DFT results

Measurements on Pt3Pb (Pm-3m) find a = 4.05 Å (AuCu3 I type (L1_2)). r2SCAN gives L12 Pt$_3$Pb in Pm-3m, cubic a unit-cell parameter a of 4.093 Å, a density of 19.19 g/cm3 and an average nearest-neighbor distance ⟨d$_{NN}$⟩ of 2.894 Å.

r2SCAN gives ZnCdSn3O8 in Cm a unit-cell parameter a of 10.27 Å, a b-axis lattice constant of 6.234 Å, a c lattice constant of 5.412 Å, a density of 6.490 g/cm3, an average nearest-neighbor distance ⟨d$_{NN}$⟩ of 2.049 Å and an angle between the a and c axes of the conventional cell of 102.0 °.

r2SCAN predicts that ordered Sn$_{0.4}$Si$_{0.6}$ in R-3m, rhombohedral has a unit-cell parameter a of 4.174 Å, a c lattice constant of 51.17 Å, a density of 4.152 g/cm3 and an average nearest-neighbor distance ⟨d$_{NN}$⟩ of 2.485 Å.

r2SCAN predicts that La2GaAl2Ge in P-6m2 has a unit-cell parameter a of 4.319 Å, a c lattice constant of 8.960 Å, a density of 5.439 g/cm3, an average nearest-neighbor distance ⟨d$_{NN}$⟩ of 2.779 Å, a shortest Ga–neighbor distance in the first coordination shell of 2.494 Å and a largest Ga–ligand distance in the first coordination shell of 2.494 Å.

HSE06 gives RbLiCdS$_2$ in I-4m2, tetragonal a unit-cell parameter a of 4.208 Å, a c lattice constant of 13.96 Å, a density of 3.612 g/cm3 and an average nearest-neighbor distance ⟨d$_{NN}$⟩ of 2.760 Å.

r2SCAN gives CaAgCuSi$_2$ in I-4m2, tetragonal (4.5 GPa) a unit-cell parameter a of 4.076 Å, a c lattice constant of 10.12 Å, a density of 5.286 g/cm3, an average nearest-neighbor distance ⟨d$_{NN}$⟩ of 2.520 Å, a shortest Ca–neighbor distance in the first coordination shell of 3.100 Å and a largest Ca–ligand distance in the first coordination shell of 3.249 Å.

r2SCAN predicts that Ag$_3$TaSSe$_3$ in R3m, rhombohedral ((0001) biaxial strain, ε = -0.75%) has a unit-cell parameter a of 8.574 Å, a c lattice constant of 11.09 Å, a density of 5.458 g/cm3, an average nearest-neighbor distance ⟨d$_{NN}$⟩ of 2.453 Å, a shortest Ta–neighbor distance in the first coordination shell of 2.314 Å and a largest Ta–ligand distance in the first coordination shell of 2.472 Å.

r2SCAN gives VNi$_6$Bi in P4/mmm, tetragonal ((001) biaxial strain, ε = -2%) a unit-cell parameter a of 3.586 Å, a c lattice constant of 7.505 Å, a density of 10.53 g/cm3, an average nearest-neighbor distance ⟨d$_{NN}$⟩ of 2.475 Å, a shortest Bi–neighbor distance in the first coordination shell of 2.536 Å and a largest Bi–ligand distance in the first coordination shell of 2.743 Å.

r2SCAN+D3(BJ) gives HfZr$_2$Se$_3$Te$_3$ in P3m1, trigonal (1.5 GPa) a unit-cell parameter a of 3.816 Å, a c lattice constant of 19.08 Å, a density of 6.766 g/cm3, an average nearest-neighbor distance ⟨d$_{NN}$⟩ of 2.763 Å, a shortest Hf–neighbor distance in the first coordination shell of 2.677 Å and a largest Hf–ligand distance in the first coordination shell of 2.679 Å.

PBEsol gives Sn$_4$PbGeS$_2$Te$_4$ in Cm, monoclinic a unit-cell parameter a of 22.03 Å, a b-axis lattice constant of 4.292 Å, a c lattice constant of 7.636 Å, a density of 6.503 g/cm3, an average nearest-neighbor distance ⟨d$_{NN}$⟩ of 2.855 Å and an angle between the a and c axes of the conventional cell of 109.9 °.

r2SCAN gives Ba$_2$CuAu in P6$_3$/mmc, hexagonal (under uniaxial strain of +1.5% in the [1-100] direction) a unit-cell parameter a of 4.664 Å, a c lattice constant of 16.54 Å, a density of 5.765 g/cm3, an average nearest-neighbor distance ⟨d$_{NN}$⟩ of 3.014 Å, a shortest Au–neighbor distance in the first coordination shell of 2.671 Å and a largest Au–ligand distance in the first coordination shell of 2.694 Å.

HSE06 predicts that ordered Mg$_{0.75}$Hg$_{0.25}$Te in P-43m, cubic has a unit-cell parameter a of 6.488 Å, a density of 4.767 g/cm3 and an average nearest-neighbor distance ⟨d$_{NN}$⟩ of 2.803 Å.

When BeTe (F-43m) is measured, a = 5.62 Å (zincblende (sphalerite type)) and the density is 5.09 g/cm³. r2SCAN predicts that BeTe in F-43m has a unit-cell parameter a of 5.663 Å, a density of 4.998 g/cm3, an average nearest-neighbor distance ⟨d$_{NN}$⟩ of 2.452 Å, a shortest Be–neighbor distance in the first coordination shell of 2.452 Å and a largest Be–ligand distance in the first coordination shell of 2.452 Å.

Experimentally, LuOF (R-3m) has a = 3.718, c = 18.52 Å (rhombohedral, hexagonal axes). HSE06 predicts that lutetium oxide fluoride (LuOF) in R-3m, rhombohedral has a unit-cell parameter a of 3.734 Å, a c lattice constant of 18.68 Å, a density of 9.274 g/cm3, an average nearest-neighbor distance ⟨d$_{NN}$⟩ of 2.281 Å and an average bond length from F to its 10 closest atoms of 2.528 Å.

r2SCAN+D3(BJ) gives Y$_2$GeBr$_2$ in C2/m, monoclinic a unit-cell parameter a of 7.130 Å, a b-axis lattice constant of 4.120 Å, a c lattice constant of 9.815 Å, a density of 4.726 g/cm3, an average nearest-neighbor distance ⟨d$_{NN}$⟩ of 2.895 Å and an average bond length from Br to its 3 closest atoms of 2.951 Å.

In experiments on GaP (P63mc), a = 3.839, c = 6.34 Å (nanostructure, powder X-ray diffraction). In experiments on GaP (cubic, F-43m), the density is 4.138 g/cm³ (300 K). r2SCAN gives wurtzite gallium monophosphide in P6$_3$mc, hexagonal a unit-cell parameter a of 3.840 Å, a c lattice constant of 6.335 Å, a density of 4.134 g/cm3, an average nearest-neighbor distance ⟨d$_{NN}$⟩ of 2.357 Å, a shortest P–neighbor distance in the first coordination shell of 2.357 Å and a largest P–ligand distance in the first coordination shell of 2.367 Å.

As measured, Sn (I4/mmm) has a = 3.182, c = 5.831 Å (diffraction). As measured, Sn (white tin (β, body-centred tetragonal), I41/amd) has a density of 7.3 g/cm³. r2SCAN predicts that body-centered tetragonal elemental tin in I4/mmm, tetragonal has a unit-cell parameter a of 3.963 Å, a c lattice constant of 3.451 Å, a density of 7.276 g/cm3 and an average nearest-neighbor distance ⟨d$_{NN}$⟩ of 3.291 Å.

r2SCAN gives BaCrNiAs$_2$ in I-4m2, tetragonal (4 GPa) (remark: doubtful) a unit-cell parameter a of 3.929 Å, a c lattice constant of 12.93 Å, a density of 6.618 g/cm3, an average nearest-neighbor distance ⟨d$_{NN}$⟩ of 2.586 Å, a shortest Ni–neighbor distance in the first coordination shell of 2.397 Å and a largest Ni–ligand distance in the first coordination shell of 2.397 Å.

As measured, RuSi (FeSi type, P213) has a density of 8.25 g/cm³. r2SCAN gives ruthenium monosilicide (RuSi) in R-3m, rhombohedral a unit-cell parameter a of 4.121 Å, a c lattice constant of 5.060 Å, a density of 8.648 g/cm3, an average nearest-neighbor distance ⟨d$_{NN}$⟩ of 2.524 Å and an average bond length from Si to its 8 closest atoms of 2.526 Å.

r2SCAN gives SrCu$_3$ in R-3m, rhombohedral a unit-cell parameter a of 4.172 Å, a c lattice constant of 15.73 Å, a density of 5.846 g/cm3 and an average nearest-neighbor distance ⟨d$_{NN}$⟩ of 2.572 Å.

r2SCAN+D3(BJ) gives Ga4Se3S in P63mc a unit-cell parameter a of 3.712 Å, a c lattice constant of 31.91 Å, a density of 4.779 g/cm3, an average nearest-neighbor distance ⟨d$_{NN}$⟩ of 2.419 Å, a shortest Ga–neighbor distance in the first coordination shell of 2.368 Å and a largest Ga–ligand distance in the first coordination shell of 2.444 Å.

HSE06 predicts that LaTaN2O in Fmm2 has a unit-cell parameter a of 7.875 Å, a b-axis lattice constant of 8.198 Å, a c lattice constant of 8.131 Å, a density of 9.208 g/cm3 and an average nearest-neighbor distance ⟨d$_{NN}$⟩ of 2.093 Å.

r2SCAN+D3(BJ) predicts that TiTeSe$_2$S$_2$ in P-1, triclinic ((100) biaxial strain, ε = +3.6%) has a unit-cell parameter a of 7.018 Å, a b-axis lattice constant of 7.319 Å, a c lattice constant of 7.569 Å, a density of 4.417 g/cm3, an average nearest-neighbor distance ⟨d$_{NN}$⟩ of 2.534 Å and a shortest S–neighbor distance in the first coordination shell of 2.442 Å.

r2SCAN predicts that SbTe$_5$ in P2/m, monoclinic ((001) biaxial strain, ε = +1%) has a unit-cell parameter a of 5.901 Å, a b-axis lattice constant of 4.323 Å, a c lattice constant of 7.923 Å, a density of 6.259 g/cm3, an average nearest-neighbor distance ⟨d$_{NN}$⟩ of 2.982 Å and a shortest Sb–neighbor distance in the first coordination shell of 3.090 Å.

As measured, unstrained Pb3O4 (P42/mbc) has a density of 9.1 g/cm³ (298 K). r2SCAN predicts that trilead tetraoxide (Pb$_3$O$_4$) in Pbam, orthorhombic ((100) biaxial strain, ε = +0.75%) has a unit-cell parameter a of 6.926 Å, a b-axis lattice constant of 10.02 Å, a c lattice constant of 3.475 Å, a density of 9.439 g/cm3, an average nearest-neighbor distance ⟨d$_{NN}$⟩ of 2.232 Å and a shortest O–neighbor distance in the first coordination shell of 2.164 Å.

r2SCAN gives LaAgMgIn$_4$ in P4/mmm, tetragonal a unit-cell parameter a of 4.865 Å, a c lattice constant of 7.508 Å, a density of 6.823 g/cm3 and an average nearest-neighbor distance ⟨d$_{NN}$⟩ of 2.998 Å.

r2SCAN gives CdSnAsSb in Cc a unit-cell parameter a of 8.993 Å, a b-axis lattice constant of 8.995 Å, a c lattice constant of 7.639 Å, a density of 5.634 g/cm3, an average nearest-neighbor distance ⟨d$_{NN}$⟩ of 2.690 Å and an angle between the a and c axes of the conventional cell of 125.3 °.

HSE06 gives Cu$_2$CdSiSeTe$_3$ in Cm, monoclinic (under uniaxial strain of -2% in the [100] direction) a unit-cell parameter a of 8.377 Å, a b-axis lattice constant of 8.606 Å, a c lattice constant of 7.192 Å, a density of 5.691 g/cm3, an average nearest-neighbor distance ⟨d$_{NN}$⟩ of 2.475 Å and a shortest Se–neighbor distance in the first coordination shell of 2.315 Å.

In experiments on VFeSb (F-43m), a = 5.823 Å (MgAgAs type (half-Heusler)). PBEsol predicts that cubic VFeSb has a unit-cell parameter a of 5.722 Å, a density of 8.101 g/cm3, an average nearest-neighbor distance ⟨d$_{NN}$⟩ of 2.478 Å, a shortest V–neighbor distance in the first coordination shell of 2.478 Å and a largest V–ligand distance in the first coordination shell of 2.478 Å.

r2SCAN predicts that Ca$_6$GeO$_8$ in Fm-3m, cubic has a unit-cell parameter a of 9.399 Å, a density of 3.528 g/cm3, an average nearest-neighbor distance ⟨d$_{NN}$⟩ of 2.171 Å and an average bond length from Ca to its 6 closest atoms of 2.371 Å.

r2SCAN gives GaAl2N3 in P4/nmm (+2.4% biaxial strain in the (110) plane) a unit-cell parameter a of 2.906 Å, a c lattice constant of 12.63 Å, a density of 5.163 g/cm3, an average nearest-neighbor distance ⟨d$_{NN}$⟩ of 2.011 Å, a shortest Al–neighbor distance in the first coordination shell of 2.010 Å and a largest Al–ligand distance in the first coordination shell of 2.119 Å.

r2SCAN predicts that NbWCN in Amm2, orthorhombic has a unit-cell parameter a of 2.934 Å, a b-axis lattice constant of 5.716 Å, a c lattice constant of 10.18 Å, a density of 11.78 g/cm3 and an average nearest-neighbor distance ⟨d$_{NN}$⟩ of 2.185 Å.